Simulation summary

DFT-PBEsol gives TaNbO5 [Pmn2_1, orthorhombic] (-3% uniaxial strain along [001]) a calculated band gap of 2.31 eV.

HSE06@PBE gives YAlN2 [P-4m2] (Pm order with 67% unlike pairs) a calculated band gap of 1.95 eV.

DFT-PBE gives a sheet of Ge2PBr (-1.2% uniaxial strain along a shortest lattice vector) a calculated band gap of 1.17 eV.

In the lab, PbSnO3 (Fd-3m) shows a band gap of 2.8 eV (powder, UV-vis diffuse reflectance). DFT-PBE predicts that PbSnO3 [P4mm] has a calculated band gap of 1.19 eV.

DFT-PBE gives Pd5Mg3 [Pbam] (on the lattice of Pd5In3) a calculated band gap of 0.00 eV.

DFT (r2SCAN) predicts that TiNiSi4 [R-3m, rhombohedral] (-0.5% uniaxial strain along [11-20]) has a calculated band gap of 0.00 eV.

WC predicts that ordered In0.75Al0.25Sb0.5As0.5 [C2, monoclinic] (-0.8% biaxial strain in the (100) plane) (remark: doubtful: the gap is so narrow that the bands may be crossed or inverted) has a calculated band gap of 0.12 eV.

DFT (r2SCAN) gives Ta3WMo2 [Amm2] a calculated band gap of 0.00 eV.

Experiment gives GaAs (phase not stated) a band gap of 1.43 eV (near room temperature). DFT-PBE predicts that wurtzite GaAs [P63mc] has a calculated band gap of 0.15 eV.

Experimentally, Zn0.75Mg0.25S (alloy, P63mc) has a band gap of 3.95 eV (film, 300 K, optical transmission). r2SCAN+D3(BJ) gives MgZn3S4 [P3m1] a calculated band gap of 2.97 eV.

rev-vdW-DF2 gives SnSi5Ge6 [Cm, monoclinic] (+0.5% uniaxial strain along [010]) a calculated band gap of 0.34 eV.

revPBE gives ordered Ga0.5Al0.5As0.5Sb0.5 [P3m1, trigonal] a calculated band gap of 0.00 eV.

DFT (r2SCAN) predicts that AlTaO4 [P-4m2, tetragonal] (at 8 GPa) has a calculated band gap of 3.50 eV.

hybrid DFT (HSE06) predicts that a two-dimensional crystal of InTe has a calculated band gap of 2.41 eV.

DFT-PBEsol gives CoPt2NiAl4 [Amm2, orthorhombic] (+1.5% biaxial strain in the (001) plane) a calculated band gap of 0.00 eV.

HSE06@PBE predicts that ordered Mg0.5Zn0.5Al2O4 [F-43m, cubic] has a calculated band gap of 6.38 eV.

AM05 predicts that Cu2NiO3 [P4_2/mmc, tetragonal] (+2.4% uniaxial strain along [110]) has a calculated band gap of 0.00 eV.

DFT-PBEsol gives BaSbBr [Fdd2] a calculated band gap of 0.00 eV.

GW (G₀W₀@PBE) gives ordered Mg0.5Cd0.5S0.5Se0.5 [P3m1, trigonal] (-0.8% biaxial strain in the (10-10) plane) a calculated band gap of 2.34 eV.

HSE06@PBE predicts that GeSi2 [Imm2] (+1.6% biaxial strain in the (001) plane) has a calculated band gap of 0.79 eV.

DFT-PBEsol gives Sr2ZrSnO6 [P4/m] (+1% biaxial strain in the (110) plane, other dimensions held) a calculated band gap of 3.13 eV.

DFT-PBE predicts that InAl3P2As2 [Pm] (+2.4% biaxial strain in the (001) plane, other dimensions held) has a calculated band gap of 1.04 eV.

Measurements on ZnSiP2 (I-42d) find a band gap of 2.07 eV (chalcopyrite, 298 K, pseudodirect, possibly indirect). LAK predicts that chalcopyrite ZnSiP2 [I-42d, tetragonal] has a calculated band gap of 1.94 eV.

DFT (LDA) gives LiBiZr2Se6 [Pmm2, orthorhombic] (at 1 GPa) a calculated band gap of 0.25 eV.

HSEsol predicts that LiBiHfTiO6 [F-43m, cubic] (at 3 GPa) has a calculated band gap of 2.43 eV.

As measured, unstrained Rb (Im-3m) has a band gap of 0 eV (a metal, no gap). WC gives Rb [Im-3m, cubic] (+1% uniaxial strain along [001]) a calculated band gap of 0.00 eV.

GW (G₀W₀@PBEsol) gives KLiSnN2 [P-4m2] (-0.5% biaxial strain in the (100) plane) a calculated band gap of 1.31 eV.

When unstrained AlAs (zincblende, F-43m) is measured, the band gap is 2.15 eV (298 K). GW (G₀W₀@PBE) gives zinc-blende AlAs [F-43m, cubic] (+1% biaxial strain in the (001) plane) a calculated band gap of 1.98 eV.

PW91 gives a two-dimensional crystal of GeSSe (-1.5% biaxial strain in its plane) (remark: doubtful: so small a gap may close between the k-points) a calculated band gap of 0.03 eV.

DFT (r2SCAN) gives ordered YSc0.5Al0.5N2 [R-3m, rhombohedral] a calculated band gap of 0.68 eV.

PBEsol+SOC gives a two-dimensional crystal of HfSnS4 a calculated band gap of 0.22 eV.

DFT-PBE predicts that Li3BiS3 [R3c, rhombohedral] (at 10 GPa) has a calculated band gap of 1.97 eV.